DFT results

At the LDA level, titanium tetrabromide (TiBr4) in No. 15 (remark: doubtful: it includes the strain energy of another functional's geometry) shows a formation energy from the elements of -1.52 eV/atom. In the lab, TiBr4 (cubic, Pa-3) shows a formation enthalpy of -619 kJ/mol, or -1.28 eV/atom.
According to GGA-PBE, hcp Ag in P63/mmc has a V/N of 17.9 Å³/atom. When it is measured, the volume is 17.81 Å³/atom (diffraction).